DFT results

LiTlSrF6 (space group P312) | DFT (r2SCAN) | E above hull 60 meV/atom | atomisation energy per atom 4.18 eV per atom | mass per unit volume 5.05 g cm⁻³ | ΔHf (incl. SOC) -2.969 eV per atom
rubidium yttrium plutonium oxide Rb2YPuO6 (space group Fm-3m) | r²SCAN+U | ΔEf -2.70 eV per atom
AgCdGaF6 (space group P-31c) | DFT (r2SCAN) | size of the Ga NMR quadrupolar coupling CQ 4.91 MHz | highest Ga NQR frequency 2.45 MHz | principal EFG component Vzz at the F site -7.73 ×10²¹ V/m² | F-site field-gradient asymmetry parameter 0.95
Zr-Nb-Fe compound ZrNb3Fe8 (space group R3m) | DFT (r2SCAN) | dNN(Fe–Fe) 2.45 Å | shortest Nb–Fe distance 2.81 Å | shortest Zr–Fe distance 2.88 Å
O12P4PbRb2 (space group I-4) | r²SCAN shifted to the HSE06 gap | lowest photon energy with direct absorption coefficient α_dir ≥ 1 μm⁻¹ 6.81 eV | calculated absorption onset relative to the band gap 0.23 eV | lowest photon energy with direct absorption coefficient α_dir ≥ 10 μm⁻¹ 6.83 eV | α_direct at λ = 589 nm 0.00 per μm | limiting efficiency of a 0.5-micrometre-thick solar cell based on the direct absorption spectrum 0.0 %
V-Pd-Au compound VPd2Au (space group Pmmm) | DFT (r2SCAN) | C44 103 GPa | C55 48.9 GPa | C66 99.6 GPa
C30H18N4 (space group P-1) | r²SCAN+rVV10 | effective electron mass at 6° to the a direction 1.5 m_e | electron effective mass along an axis tilted 17 degrees from [111] 9.1 m_e
barium holmium manganese oxide Ba5Ho8Mn4O21 (space group I4/m) | r²SCAN+U | average volume per atom 14.3 A^3/atom; vs measured: volume = 14.50 Å³/atom (diffraction)
Zr-Zn-In compound Zr2Zn3In (space group Fmmm) | DFT (r2SCAN) | average volume per atom 18.3 A^3/atom
Al3FO6Sr2 (space group P-1) | DFT (r2SCAN) | C24 2.2 GPa | C25 -0.6 GPa | C26 -6.5 GPa | C34 2.0 GPa | C35 -3.8 GPa | C36 -0.8 GPa
BrClN2Ti2 (space group Pmm2) | r²SCAN+rVV10 | hole effective mass along the a axis 0.21 m_e | b-axis hole effective mass 0.32 m_e
Al3CoCu2HfZr2 (space group Amm2) | DFT (r2SCAN) | real permittivity ε′ at 633 nm 0.53 | imaginary part of the dielectric constant at a wavelength of 633 nm 20
Y6MnSn2 (space group P-62m) | DFT (r2SCAN) | calculated band gap in the presence of spin-orbit coupling 0.00 eV
Ba4CaCu2F28V4 (space group C2) | r²SCAN+U | 5p orbital population per Ba atom (occupied states) 6.0 | occupied Ba 5p band center relative to the valence band maximum -11.56 eV | 3d orbital population per Cu atom (occupied states) 9.1 | occupied Cu 3d band center relative to the valence band maximum -2.35 eV | 3d orbital population per V atom (occupied states) 2.8 | occupied V 3d band center relative to the valence band maximum -3.69 eV
thallium bismuth bromide TlBi2Br7 (space group P-1) | r²SCAN+rVV10 | principal EFG component Vzz at the Tl site 2.78 ×10²¹ V/m² | Tl-site field-gradient asymmetry parameter 0.81
TiTaB2 (space group Amm2) | DFT (r2SCAN) | average QTAIM atomic volume of Ti 9.1 Å3 | average QTAIM atomic volume of Ta 14.0 Å3 | average QTAIM atomic volume of B 10.2 Å3
platinum palladium antimonide Pt2PdSb (space group P4/mmm) | DFT (r2SCAN) | interband contribution to ε2 at 0.5 eV 33 | interband contribution to ε2 at 0.75 eV 22 | interband contribution to ε2 at 1 eV 18 | interband contribution to ε2 at 1.25 eV 12 | interband contribution to ε2 at 1.5 eV 11 | interband contribution to ε2 at 2 eV 34
plutonium tin hydride Pu3SnH (space group Pm-3m) | DFT (r2SCAN) | magnetic moment per atom 3.75 μ_B/atom
NiPd6Sb (space group C2/m) | DFT (r2SCAN) | size of the Sb NMR quadrupolar coupling CQ 97.5 MHz | highest Sb NQR frequency 29.3 MHz
lanthanum oxide La4O (space group Pm-3m) | r²SCAN+rVV10 | ΔEf -1.23 eV per atom
potassium thallium plutonium chloride K2TlPuCl6 (space group P2_1/c) | r²SCAN+U | principal EFG component Vzz at the K site 1.15 ×10²¹ V/m² | K-site field-gradient asymmetry parameter 0.67 | size of the K NMR quadrupolar coupling CQ 1.68 MHz | highest K NQR frequency 0.899 MHz | principal EFG component Vzz at the Tl site -4.32 ×10²¹ V/m² | Tl-site field-gradient asymmetry parameter 0.58
lithium thallium vanadium fluoride LiTl2V3F12 (space group R-3m) | r²SCAN+U | electron DOS effective mass 4.0 m_e | effective density of states in the conduction band at 300 K 2e+20 per cm³ | energy separation to the next conduction band of the same spin 0.15 eV | energy separation to the opposite-spin conduction band minimum 1.33 eV | effective mass of a hole (m*h) 5.4 m_e | valence-band density-of-states effective mass 3.9 m_e
Tl4UO2(CO3)3 (space group C2/c) | DFT (r2SCAN) | principal EFG component Vzz at the U site 92.3 ×10²¹ V/m² | U-site field-gradient asymmetry parameter 0.04
cesium rubidium magnesium bromide Cs3RbMg2Br8 (space group P-3m1) | r²SCAN+rVV10 | energy spacing of the two uppermost valence bands 0.00 eV